TASK run on antifluorite dimagnesium carbide, -2.25% biaxial strain in the (001) plane, other dimensions held finished: m_e* = 0.25 m0
PBEsol run on tetragonal BaLi2HfSe4 [I-42m] finished: mean atomic volume = 26.2 Å³ per atom
HSE06 run on orthorhombic ordered Ga0.4Al0.6N [Imm2] finished: theoretical smallest direct gap = 4.455 eV; vs observed: Ga0.4Al0.6N (alloy, wurtzite, P63mc): band gap = 4.72 eV (film, 295 K, optical transmission)
PET-OMat-S+D3(BJ) (machine-learned potential) run on monoclinic MgCdZn2Se2S2 [Cm] finished: softest optical mode frequency at q = 0 (negative if unstable) = 36.27 cm^-1
DD-RSH-CAM run on orthorhombic Mg2BiSbN4 [Pmn2_1] finished: theoretical band-gap energy = 1.71 eV
AM05 run on TiVCSi [P-3m1] finished: mean atomic volume = 11.8 Å³ per atom
PBEsol run on monoclinic Ag2InGa4 [C2/m] finished: a-axis lattice constant = 9.493 Å, b = 5.478 Å, c = 5.627 Å, mass density = 7.629 g/cm3, ⟨d_NN⟩ = 2.677 Å, conventional-cell β = 114.9 °
r²SCAN run on tetragonal Ba2Fe2OSe2H2 [I4/mmm] finished: elastic stiffness constant C13 = 39.11 GPa, elastic stiffness constant C33 = 64.95 GPa, elastic stiffness constant C44 = 39.06 GPa, maximum site-projected spin moment = 3.465 μ_B, VRH Poisson's ratio = 0.264, longitudinal sound speed in the polycrystalline material = 4.370 km/s
HSE06 run on Ca4GeTe2S3 [C2], -2.4% uniaxial strain along [100] finished: theoretical band-gap energy = 2.47 eV
PBEsol run on CuAl2-type iron digermanide finished: mean atomic volume = 13.7 Å³ per atom
PET-OMAD-S+D3(BJ) (machine-learned potential) run on rhombohedral PbHg2MgTe4 [R3m] finished: mean atomic volume = 35.6 Å³ per atom
PET-OMat-S (machine-learned potential) run on rhombohedral TiBi2FeO6 [R-3] finished: mean atomic volume = 13.0 Å³ per atom
MACE-MPA-0 (machine-learned potential) run on orthorhombic Sr4Ru2CoNiSi4 [Aem2] finished: E_form = -0.53 eV atom⁻¹
v2-sregTM run on Hf2TlC [P63/mmc], +3% uniaxial strain along [0001], other dimensions held finished: DOS within ~0.2 eV of E_F = 0.240 states/eV per atom
PET-OMat-S (machine-learned potential) run on tetragonal V3Co2 [P4/mmm] finished: Hill shear modulus = 59.21 GPa, VRH Young's modulus = 160.9 GPa, elastic stiffness constant C11 = 244.1 GPa, elastic stiffness constant C12 = 162.3 GPa, elastic stiffness constant C13 = 163.8 GPa, elastic stiffness constant C33 = 239.2 GPa
r²SCAN run on PtPdZnGa [P4mm] finished: mean atomic volume = 14.3 Å³ per atom